Ca3Ag3AsP2 in P-6 by DFT-PBE (remark: doubtful: it includes the strain energy of another functional's geometry) -> CaAgAs–CaAgP mixing energy (P-62m endmembers as reference) 4.037 meV atom⁻¹
Ta2HfC3 in C2/m, No. 12, Zr replacing Ta, 1 in 10 by DFT-r2SCAN -> length of lattice vector a 5.546 Å, cell length b 9.609 Å, c-axis length 3.203 Å, mean distance between the dopant and its 6 nearest neighbours 2.305 Å, change in average atomic volume 1.053 %
D0a Ni3Nb, (100) surface, 4.2 Å film by DFT-r2SCAN -> average DOS within approximately ±0.2 eV of the Fermi level 0.868 states/eV per atom
Hg2Cd3S4Se in R3m, No. 160 by DFT-PBE -> length of lattice vector a 4.249 Å, c-axis length 51.96 Å, mass per unit volume 5.798 g/cm³, average nearest-neighbor distance 2.583 Å, minimum atomic pair distance r_min 2.564 Å
ordered CdTe0.5Se0.5 in P-4m2, No. 115, vanadium replacing Cd, 1 in 16 by DFT-r2SCAN -> energy of substitution 0.5 eV
Ru in Fm-3m, (001) surface, 9.5 Å film by PET-OMat-S (machine-learned potential) -> surface energy σ 3.0 J/m^2
V4ScN5 in P4/mmm, No. 123, (101) surface, 11.3 Å film by DFT-PBE (remark: doubtful: the cells may differ in a second way, such as a distortion that only some of them made, so their differences needn't come from the stated change) -> E_vac − EF 2.9 eV
AlCuNi in P3m1, No. 156, (11-20) surface, 8.0 Å film by DFT-PBE -> E_vac − EF 4.3 eV
InPN2O in Cm, No. 8 by revPBE (remark: doubtful) -> mh* (harmonic average over directions) 2.338 m₀
NbSe2 (niobium diselenide) in P6_3/mmc, No. 194, 2D sheet, 1 layer by DFT (LDA) (remark: doubtful: it includes the strain energy of another functional's geometry) -> enthalpy of formation -0.8 eV per atom
Ag2Mg in C2/m, No. 12, (110) surface, 8.9 Å film by DFT (LDA) -> E_vac − EF 4.1 eV
ordered Sc0.5Al0.5N in P3m1, No. 156, (11-20) surface, 8.4 Å film by DFT-PBE -> electron affinity 2.2 eV
ScSbGa2YN5 in Imm2, No. 44 by DFT-PBEsol -> volume 14 Å^3/atom
CoPtSi4 in R-3m, No. 166, (11-20) surface, 3.9 Å film by DFT-PBE (remark: doubtful: it includes the strain energy of another functional's geometry) -> surface energy σ 1.3 J/m^2
TiO2-II in Pbcn, (001) surface, 9.8 Å film by PBEsol+U -> ionization potential 6.9 eV [measured: TiO2 (P42/mnm): ionisation energy = 7.36 eV (single crystal, (001) face, photoelectron spectroscopy)]
SnGeSeTe in R3m, No. 160, (11-20) surface, 8.3 Å film by DFT-PBEsol -> average nearest-neighbor distance 2.679 Å, slab thickness between the outermost nuclei 6.447 Å, minimum atomic pair distance r_min 2.585 Å
SiP2 (silicon diphosphide) in Pbam, No. 55, 2D sheet, 3 layers by vdW-DF2 -> ionization potential 5.2 eV
InBi2SbS2Te4 in Pm, No. 6, 2D sheet, 1 layer by PBE+D3(BJ) (remark: doubtful) -> electron affinity 4.4 eV
NiPdSi2 in Pmn21, (100) surface, 10.2 Å film by DFT-PBEsol -> average nearest-neighbor distance 2.297 Å, slab thickness between the outermost nuclei 8.384 Å, minimum atomic pair distance r_min 2.204 Å
InSc6N7 in C2/m, No. 12, neutral Sc vacancy (site 3 of 3), 42-atom cell, from the pure elements by DFT-r2SCAN -> defect formation enthalpy ΔHf 10.2 eV
rhombohedral chromium(III) bromide, 2D sheet, 1 layer by r2SCAN+rVV10 -> highest spin magnetic moment among all atomic sites 3.042 Bohr magnetons
WTiO5 in Pmn2_1, No. 31, (100) surface, 9.4 Å film by DFT-r2SCAN -> surface energy σ 0.8 J/m^2
ordered W0.5Mo0.5S2, 2D sheet by DFT-PBE -> electron affinity 4.1 eV
Cu2Al5 in P-1, (010) surface, 11.3 Å film by WC (remark: doubtful: it includes the strain energy of another functional's geometry) -> surface energy σ 1.1 J/m^2
ordered Ga0.6Al0.4P in R3m, No. 160, (11-20) surface, 3.9 Å film by PET-OMAD-S (machine-learned potential) -> surface energy σ 0.8 J/m^2
TiSe2, Sc substituting for Ti in a sheet, 25% Sc by DFT-r2SCAN -> thickness d from the bottommost to the topmost atom 3.103 Å, mean distance between the dopant and its 6 nearest neighbours 2.658 Å, change in the in-plane area per atom 2.030 %
ordered Sn0.125Si0.375Ge0.5 in P3m1, No. 156, neutral native Si interstitial, 32-atom cell, from the pure elements by PET-MAD-S 1.6 (machine-learned potential) -> defect formation enthalpy ΔHf 3.1 eV
ordered Ta0.5Nb0.5N in Imm2, No. 44, (100) surface, 7.3 Å film by WC (remark: doubtful: it includes the strain energy of another functional's geometry) -> surface energy σ 3.5 J/m^2
TlCl (thallium(I) chloride) in Fm-3m, No. 225, (001) surface, 6.5 Å film by DFT-PBE -> ionization potential 5.6 eV
ZrTa4C5 in R-3m, Cl substituting for C (site 2 of 3), 1 in 20 by PET-OMat-S (machine-learned potential) -> energy of substitution 2.4 eV
BaCuP in P63/mmc, (11-20) surface, 6.3 Å film by PW91 -> ionization potential 2.8 eV
ordered Sn0.5Ge0.5 in Pmma, No. 51, (100) surface, 8.6 Å film, hydrogen-capped by DFT-PBEsol -> surface energy referenced to the bulk and molecular H2 0.352 J/m^2